* P1 Si1 [R-3m]: r2SCAN+rVV10 cell volume per atom 20.5 A^3/atom; vs measured: P1 Si1 (Cmc21): volume = 20.64 Å³/atom (293 K, diffraction)
* I2 O5 [P-1]: r2SCAN+D3 cell volume per atom 15.2 A^3/atom
* Li6Si2O7 [P-421m]: r²SCAN cell volume per atom 9.5 A^3/atom; vs measured: volume = 9.68 Å³/atom (diffraction)
* Cl3 Fe1 O1 Pd1 [Cm]: r2SCAN+U+rVV10 cell volume per atom 20.4 A^3/atom
* As3 Au1 Mo3 Rb2 [P21/m]: r2SCAN+rVV10 cell volume per atom 25.0 A^3/atom
* As1 Be1 Rb1 [C2/m]: r2SCAN+rVV10 cell volume per atom 26.0 A^3/atom
* F12 Ni5 [Cmmm]: r2SCAN+U cell volume per atom 11.1 A^3/atom
* La2 O7 Si2 [C2/m]: r²SCAN cell volume per atom 14.7 A^3/atom; vs measured: La2 O7 Si2 (P-1): volume = 13.17 Å³/atom (diffraction)
* Bi2 La1 Na3 [I-42d]: r2SCAN+rVV10 cell volume per atom 35.7 A^3/atom
* Mg1 N2 S1 Sm1 [P4/nmm]: r2SCAN+rVV10 cell volume per atom 17.3 A^3/atom
* Na4Ni3Sb2O10 [C2/m]: r2SCAN+U cell volume per atom 11.4 A^3/atom
* BeBO2F [Pna21]: r²SCAN cell volume per atom 8.4 A^3/atom
* NaMnRuBr6 [P312]: r2SCAN+U+rVV10 cell volume per atom 25.4 A^3/atom
* BaIr2O6 [P-31m]: r²SCAN cell volume per atom 15.1 A^3/atom
* Be3 Ni2 Ti1 [P6/mmm]: r²SCAN cell volume per atom 10.3 A^3/atom
* Cl3 Pb1 Rb1 [P4/mbm]: r2SCAN+rVV10 cell volume per atom 28.6 A^3/atom